{"formula": "NiCu5Al4", "sg": "Cm, No. 8", "case": "point defect Al_Cu^{0} (next to 6 Al, 4 Cu and 2 Ni), 30-atom supercell", "xc": "r²SCAN", "DOS near E_F (about ±0.4 eV) [states/eV per atom]": 0.274}
{"formula": "BaSr4Ca8", "sg": "C2/m, No. 12", "case": "(110) face, d_slab = 10.3 Å", "xc": "HSE12", "remark": "doubtful: it includes the strain energy of another functional's geometry", "E_surf [J/m^2]": 0.47}
{"formula": "L12 MnPt3", "sg": "Pm-3m", "case": "(311) surface, 4.7 Å film", "xc": "PBEsol", "DOS near E_F (about ±0.2 eV) [states/eV per atom]": 1.146, "spin polarisation near the Fermi level [%]": 25.84}
{"formula": "Sn5Ge2Si5", "sg": "P1, No. 1", "case": "point defect Tl_Sn (site 1 of 5), substituted fraction x = 1/10", "xc": "PBEsol", "calculated gap between the highest occupied and lowest unoccupied levels [eV]": 0.000}
{"formula": "CaAg2GaS4", "sg": "I-42m, No. 121", "case": "(100) face, d_slab = 10.2 Å", "xc": "HSE06", "calculated E_gap [eV]": 0.00}
{"formula": "pyrochlore Nd2Sn2O7", "case": "point defect V_O^{0} (next to 4 Nd), 44-atom supercell", "xc": "PBEsol", "mean radial shift ⟨Δr⟩ of the defect's first neighbours (negative if inward) [Å]": 0.033, "maximum host-atom displacement [Å]": 0.052}
{"formula": "SrNiCuSi", "sg": "P-6m2", "case": "neutral O interstitial, 32-atom cell", "xc": "PBEsol", "DOS near E_F (about ±0.4 eV) [states/eV per atom]": 0.452}
{"formula": "TiRhAs", "sg": "P-62m, No. 189", "case": "(10-10) face, d_slab = 16.7 Å", "xc": "PBEsol", "electron work function [eV]": 3.96}
{"formula": "BaCu2O2", "sg": "I4_1/amd, No. 141", "xc": "GW (G0W0 from r²SCAN)", "calculated largest energy gap near the Fermi level [eV]": 2.014, "calculated gap between the highest occupied and lowest unoccupied levels [eV]": 2.014}
{"formula": "Mn3N2", "sg": "R-3c", "case": "(0001) surface, 9.1 Å film", "xc": "LDA", "calculated E_gap [eV]": 0.00}
{"formula": "Fr2Zn2Te3", "sg": "C2/m, No. 12", "case": "(010) face, d_slab = 11.2 Å", "xc": "mBEEF", "remark": "doubtful: the cell's symmetry or starting geometry may have kept it from a lower structure", "valence band maximum below the vacuum level [eV]": 4.31}
{"formula": "Mg7Au2In", "sg": "I4/mmm, No. 139", "case": "point defect V_Mg^{0} (2-fold site), 50-atom supercell", "xc": "HSE06", "remark": "doubtful: a label or description may not fit the structure that was computed", "DOS near E_F (about ±0.4 eV) [states/eV per atom]": 0.338}
{"formula": "In4Ga4SSe7", "sg": "P1, No. 1", "xc": "HSE06+D3(BJ)", "calculated largest energy gap near the Fermi level [eV]": 1.428, "calculated gap between the highest occupied and lowest unoccupied levels [eV]": 1.428}
{"formula": "Sc2CF2", "sg": "P-3m1, No. 164", "case": "two-dimensional (2D) nanosheet, 2-layer-thick film", "xc": "LDA", "E_vac − E_CBM [eV]": 4.45}
{"formula": "cubic perovskite BaNbO3", "sg": "Pm-3m, No. 221", "case": "point defect Mn_Nb, x_Mn = 25%", "xc": "r²SCAN", "DOS near E_F (about ±0.4 eV) [states/eV per atom]": 0.202, "spin polarisation near the Fermi level [%]": -51.31, "net spin magnetisation per cell [μ_B]": 4, "highest spin magnetic moment among all atomic sites [μ_B]": 4.299}
{"formula": "TaMo3Ru10Co2", "sg": "I4/mmm, No. 139", "xc": "BEEF-vdW", "remark": "doubtful: it includes the strain energy of another functional's geometry", "mixing enthalpy with respect to P4/mmm Ta2Ru5Co and P4/mmm Mo2Ru5Co [meV/atom]": -4.152}
{"formula": "ZnTe", "sg": "F-43m", "case": "(110) surface, 4.3 Å film", "xc": "PBEsol", "valence band maximum below the vacuum level [eV]": 5.35, "experiment": "ionisation energy = 5.76 eV ((110) face)"}
{"formula": "YMn2Ge2", "sg": "I4/mmm, No. 139", "case": "point defect V_Ge^{0}, 25-atom simulation cell, with respect to the elemental phases", "xc": "PBEsol", "E_form [eV]": 3.32}
{"formula": "Fr5Br2I3", "sg": "C2/m, No. 12", "case": "(110) face, d_slab = 15.2 Å", "xc": "PBEsol", "E_vac − E_CBM [eV]": 1.86}
{"formula": "RbCrI3", "sg": "C2/m, No. 12", "case": "(100) face, d_slab = 13.6 Å", "xc": "r²SCAN", "net magnetization [μ_B/atom]": 0.80}
{"formula": "stannite Cu2HgSnSe4", "case": "point defect Au_Cu, substituted fraction x = 1/8", "xc": "r²SCAN", "a-axis length [Å]": 5.899, "lattice constant c [Å]": 11.52, "mean dopant–neighbour distance over the 4 closest atoms [Å]": 2.588, "relative change in volume per atom [%]": 1.473}
{"formula": "WMoS3Se", "sg": "Pmc2_1, No. 26", "xc": "HSE06+D3", "calculated smallest direct gap [eV]": 2.074}
{"formula": "InSbTe3", "sg": "Pnma", "case": "sheet, 3 layers", "xc": "r²SCAN+D3(BJ)", "hole effective mass m_h* harmonically averaged over directions [m_0]": 0.395}
{"formula": "Ti3FeAl3Si2", "sg": "P-62m", "xc": "PBEsol", "formation energy per atom [eV per atom]": -0.55}